[GGA-PBEsol] Ni2In-type MnCoGe, uniaxial [11-20] strain of -3% (remark: without LO-TO splitting): highest zone-center phonon frequency = 320 cm-1
[GGA-PBEsol] cubic Pb₂FeWO₆ (space group #225), cell parameters taken from Ba₂FeWO₆ (remark: without LO-TO splitting): highest zone-center phonon frequency = 739 cm-1
[CHGNet 0.3.0 (machine-learned potential)] cubic Y₂ZnIn (space group #225), +1% equibiaxial strain in (110) (remark: without LO-TO splitting): highest zone-center phonon frequency = 97 cm-1
[SOGGA11] tetragonal SrZn₂P₂ (space group #139) (remark: without LO-TO splitting): highest zone-center phonon frequency = 271 cm-1; vs measured: SrZn2P2 (P-3m1): highest zone-centre phonon = 313 cm⁻¹ (film, Raman)
[PET-OMAD-S (machine-learned potential)] tetragonal Cu₂GaAlSe₄ (space group #82), +5.4% shear deformation between [110] and [001] (remark: without LO-TO splitting): highest zone-center phonon frequency = 346 cm-1
[GGA-PBEsol] rhombohedral ordered Rb₀.₈Na₀.₂H (space group #166) (remark: without LO-TO splitting): highest zone-center phonon frequency = 773 cm-1
[r²SCAN+D3(BJ)-ATM] monoclinic YSeO₃F (space group #11), +1.5% strain along [100], no Poisson relaxation (remark: without LO-TO splitting): highest zone-center phonon frequency = 867 cm-1
[r²SCAN+D3(BJ)] rhombohedral In₃Te₄ (space group #166), -1% equibiaxial strain in (0001) (remark: without LO-TO splitting): highest zone-center phonon frequency = 162 cm-1
[HSE] rhombohedral ordered K₀.₂Na₀.₈I (space group #166) (remark: without LO-TO splitting): highest zone-center phonon frequency = 163 cm-1
[EAM (force field)] L10 NiFe (space group #123) (remark: without LO-TO splitting): highest zone-center phonon frequency = 512 cm-1
[BEEF-vdW] tetragonal Mn₂FeZn (space group #123) (remark: without LO-TO splitting): highest zone-center phonon frequency = 309 cm-1
[GGA-PBEsol] AlSb (aluminium antimonide) (remark: without LO-TO splitting): highest zone-center phonon frequency = 312 cm-1; vs measured: highest zone-centre phonon = 319 cm⁻¹ (infrared reststrahlen reflectivity)
[PET-OMAD-S (machine-learned potential)] hexagonal Sc₂PBi (space group #194), +0.5% equibiaxial strain in (11-20) (remark: without LO-TO splitting): highest zone-center phonon frequency = 334 cm-1
[rVV10] rhombohedral ordered In₀.₅Ga₀.₅S (space group #160), cell parameters taken from InGaSe₂ (remark: without LO-TO splitting): highest zone-center phonon frequency = 282 cm-1
[GGA-PBEsol] rhombohedral HgTlAs₃O₆ (space group #146) (remark: without LO-TO splitting): highest zone-center phonon frequency = 785 cm-1
[r²SCAN] Pb4MgS5 (space group R-3m), at 2 GPa (remark: without LO-TO splitting): highest zone-center phonon frequency = 294 cm-1
[r²SCAN] monoclinic RuGe₂ (space group #12), +1% strain along [100], no Poisson relaxation (remark: without LO-TO splitting): highest zone-center phonon frequency = 323 cm-1
[HSE06+D3(BJ)] Zn6Te5S (space group Cm), +2% biaxial strain in the (001) plane (remark: without LO-TO splitting): highest zone-center phonon frequency = 275 cm-1
[GGA-PBEsol] monoclinic Cu₃AsS₂Se₂ (space group #5) (remark: without LO-TO splitting): highest zone-center phonon frequency = 314 cm-1
[PET-MAD-S 1.6 (machine-learned potential)] orthorhombic Li₂MgCdBiSb (space group #25), +1.8% shear deformation between [001] and [100] (remark: without LO-TO splitting): highest zone-center phonon frequency = 312 cm-1
[vdW-DF3-opt2] tetragonal BaPtZn₂Si (space group #107) (remark: without LO-TO splitting): highest zone-center phonon frequency = 302 cm-1
[GGA-PBEsol] tetragonal ordered Sc₀.₅Al₀.₅N (space group #141), -3% equibiaxial strain in (110) (remark: without LO-TO splitting): highest zone-center phonon frequency = 725 cm-1
[HSE] MAX-phase niobium gallium carbide (remark: without LO-TO splitting): highest zone-center phonon frequency = 662 cm-1
[r²SCAN] orthorhombic Cu₂ZnSiS₂Se₂ (space group #42) (remark: without LO-TO splitting): highest zone-center phonon frequency = 458 cm-1